{"formula": "KBaSb", "sg": "F-43m, #216", "xc": "DFT-HSE06", "theoretical least direct gap [eV]": 1.95}
{"formula": "LiFe5O8", "sg": "F-43m, #216", "xc": "r²SCAN+U", "theoretical least direct gap [eV]": 2.20}
{"formula": "Mg2BeSe3", "sg": "Imm2, #44", "xc": "DFT-r2SCAN", "theoretical least direct gap [eV]": 3.41}
{"formula": "SrBiO2Cl", "sg": "I4mm, #107", "xc": "DFT-HSE06", "theoretical least direct gap [eV]": 3.56, "observed": "SrBiO2Cl (Cmcm): band gap 3.5 eV (powder)"}
{"formula": "Cs2SrTa2O7", "sg": "I4/mmm, #139", "xc": "DFT-HSE06", "theoretical least direct gap [eV]": 4.18}
{"formula": "SeBr", "sg": "R-3, #148", "xc": "DFT-HSE06", "theoretical least direct gap [eV]": 2.19}
{"formula": "TeO3", "sg": "R-3c", "xc": "r²SCANh", "theoretical least direct gap [eV]": 2.93, "density [g/cm³]": 6.41, "energy above competing phases [meV/atom]": -55, "observed": "density 5.07 g/cm³"}
{"formula": "YSeS", "sg": "P21/c, #14", "xc": "DFT-HSE06", "theoretical least direct gap [eV]": 1.75}
{"formula": "IrSiS3", "sg": "R-3", "xc": "DFT-HSE06", "theoretical least direct gap [eV]": 1.93}
{"formula": "CaSi5P5F2", "sg": "R3m, #160", "xc": "r²SCAN+rVV10", "theoretical least direct gap [eV]": 1.89}
{"formula": "CsK2Lu3O6", "sg": "P-3m1, #164", "xc": "DFT-HSE06", "theoretical least direct gap [eV]": 4.39, "density [g/cm³]": 7.13, "energy above competing phases [meV/atom]": 8}
{"formula": "K2Cu2GeS4", "sg": "I222, #23", "xc": "DFT-HSE06", "theoretical least direct gap [eV]": 2.32, "density [g/cm³]": 3.30, "energy above competing phases [meV/atom]": 38}
{"formula": "KNaLaNbO5", "sg": "P4/nmm, #129", "xc": "DFT-r2SCAN", "theoretical least direct gap [eV]": 4.11}
{"formula": "Ca4Ta2O9", "sg": "P3, #143", "xc": "DFT-HSE06", "theoretical least direct gap [eV]": 5.80}
{"formula": "Bi2WO6", "sg": "Aea2, #41", "xc": "DFT-HSE06", "theoretical least direct gap [eV]": 3.22}
{"formula": "SrAl2Te4", "sg": "I422, #97", "xc": "DFT-HSE06", "theoretical least direct gap [eV]": 2.32}